## SnSi4C5 (P3m1), +4.5% uniaxial strain along [11-20]
PBE+D3(BJ) results
atomic volume: 11.7 A^3/atom

## NbNi4Sn (F-43m)
PET-OMat-S (machine-learned potential) results
atomic volume: 13.3 A^3/atom

## LiNbO3-type zinc metastannate (R3c, No. 161)
DFT (PBEsol) results
cell parameter a: 5.286 Å
cell length c: 14.03 Å
theoretical density: 6.812 g/cm^3
⟨dNN⟩: 2.010 Å
measured: a = 5.262, c = 14.003 Å (powder)

## LiZn2O3 (C2/c), -2.4% uniaxial strain along [010], other dimensions held
DFT (r2SCAN) results
⟨dNN⟩: 2.035 Å
shortest Li–neighbor distance in the first coordination shell: 2.079 Å
maximum first-shell bond length around lithium: 2.120 Å

## CdZn3S4 (R3m)
DFT (PBE) results
effective mass of electrons: 0.15 mₑ

## strontium zirconate (Pnma, No. 62), uniaxially strained by -1.5% along [010]
DFT (PBEsol) results
strain energy: 2.405 meV atom⁻¹
uniaxial stress (tension positive): -3.727 GPa

## EuMgF4 (Cmcm, No. 63)
PBE+U results
atomic volume: 14.3 A^3/atom

## NbWS4 (P-6m2, No. 187)
DFT (LDA) results
remark: doubtful: it includes the strain energy of another functional's geometry
ΔHf: -1.13 eV per atom

## AlInGa2As4 (P-4m2), -2.25% uniaxial strain along [110], other dimensions held
DFT (PBE) results
computed Eg^dir: 0.599 eV

## Nb4AlN5 (C2/m, No. 12)
LAK results
computed energy band gap: 0.00 eV

## In2AsSb (P3m1)
B3PW91 results
computed energy band gap: 0.00 eV
measured: InAs0.50Sb0.50 (alloy, zinc blende, F-43m): band gap 0.11 eV (film, 5 K, magneto-infrared transmission)

## TaNb6N7 (R-3, No. 148)
DFT (r2SCAN) results
electronic density of states near the Fermi level (within about 0.4 eV): 0.404 states/eV per atom

## WReTe4 (P-6m2, No. 187)
rev-vdW-DF2 results
atomic volume: 25.7 A^3/atom

## MgZn5Se6 (P3m1, No. 156)
DFT (PBE) results
remark: doubtful: it includes the strain energy of another functional's geometry
ΔHf: -0.75 eV per atom

## Ca2HfZrO6 (Fm-3m, No. 225)
DFT (PBEsol) results
atomic volume: 13.6 A^3/atom

## Pt6GeSi2 (P-6, No. 174)
PET-OMat-S (machine-learned potential) results
atomic volume: 15.2 A^3/atom